Calculated properties

formula & symmetry & case & functional & remark & result & observed \\
\hline
TiPtSi$_2$(010) surface & Pmn2$_1$ & 16.4 Å thick & PBEsol & - & work function 4.15 eV & - \\
ZrTi$_2$C & P6$_3$/mmc & C-site P, P doping level: 12.5% & PW91 & - & density of states within about 0.4 eV of the Fermi level 0.893 states/eV per atom & - \\
4H-silver & P6$_3$/mmc & - & PBEsol & - & volume 16.7 Å³ per atom & volume 18.04 Å³/atom (diffraction) \\
NiAg2Al3 & P4/mmm & (110) surface, 8.4 Å film & PBE & - & mean distance to the nearest neighbour 2.630 Å; distance between the film's outermost nuclei 6.476 Å; shortest distance between two atoms 2.417 Å & - \\
ordered Hg$_{0.5}$Zn$_{0.5}$Te & P3m1 & Te-site P (site 6 of 6), P doping level: 16.7% & PBE & - & lattice constant a 4.351 Å; lattice constant c 22.50 Å; mean distance from the doped site to its 4 nearest neighbours 2.519 Å; change in volume per atom -6.557 % & - \\
Hg$_3$Zn$_3$S$_4$Se$_2$ & P3m1 & Se-site P (next to 4 Hg), 1 in every 6 substituted & PET-MAD-S 1.6 (machine-learned potential) & - & substitution energy 0.97 eV & - \\
RuIr2NiSi8 & Cmmm & - & rev-vdW-DF2 & - & density of states within about 0.4 eV of the Fermi level 0.355 states/eV per atom & - \\
FeCo$_2$Pt & Pmmm & - & EAM (force field) & - & volume 11.8 Å³ per atom & - \\
Zn$_2$NCl & R3m & - & PET-OMAD-S+D3(BJ) (machine-learned potential) & - & formation energy -0.34 eV per atom & - \\
Hf$_2$TiSe$_6$ & R$\bar{3}$ & two-dimensional crystal, 2L & PW91 & - & work function 5.34 eV & - \\
In$_4$AsPO$_{10}$ & P1 & - & PBE & - & mean distance from As to its 4 nearest neighbours 1.710 Å & - \\
antifluorite lithium selenide(111) surface & - & 10.3 Å thick & PBE0@PBE & - & electron affinity 0.86 eV & - \\
Ba$_3$P$_4$ & Cc & neutral interstitial H, cell size N$_{atoms}$ = 28 & PBE+D3(BJ) & - & calculated widest gap near the Fermi level 0.434 eV; calculated gap between filled and empty levels 0.000 eV & - \\
CaMg & Cmmm & - & MACE-MPA-0 (machine-learned potential) & - & formation energy -0.05 eV per atom & - \\
Ga$_4$TeSe$_2$S & P3m1 & Ga-site Hg (site 2 of 4), 1 in every 16 substituted & PBE+D3(BJ) & doubtful: the moment doesn't fit the electron count, so bands are partly filled on this k-mesh & net spin moment of the cell 0.587 μB; largest spin moment on one atom 0.028 μB & - \\
Sc$_5$InN$_6$ & P2/m & neutral In on the Sc site (site 2 of 3), 24-atom simulation cell, with respect to the elemental phases & PET-OMat-S (machine-learned potential) & - & formation energy 4.79 eV & - \\
H$_4$NBr phase IV(110) surface & - & 8.4 Å thick & PBE+D3(BJ) & - & ionization energy 5.50 eV & - \\
PaN & Fm-3m & neutral C interstitial, 32-atom cell, Pa-rich & r2SCAN & - & formation energy 2.81 eV & - \\
B2 AuMg(110) surface & - & 18.4 Å thick & PBEsol & - & calculated band gap 0.00 eV & - \\
NaCl-type tin antimonide(001) surface & - & 15.2 Å thick & PW91 & - & work function 4.22 eV & - \\
W & Im-3m & (111) surface, 7.4 Å film & RPBE & - & density of states within about 0.2 eV of the Fermi level 0.904 states/eV per atom & - \\
InAl4P3As2 & Cm & (010) surface, 6.0 Å film & PBE+D3(BJ) & doubtful: it includes the strain energy of another functional's geometry & surface energy 1.01 J/m² & - \\
zinc-blende gallium nitride & F$\bar{4}$3m & N-site As, 1 in every 27 substituted & LDA & doubtful: it includes the strain energy of another functional's geometry & substitution energy 4.29 eV & - \\
ordered GeS$_{0.5}$Se$_{0.5}$ & P2$_1$/m & - & rVV10 & - & mean distance from Se to its 3 nearest neighbours 2.617 Å & - \\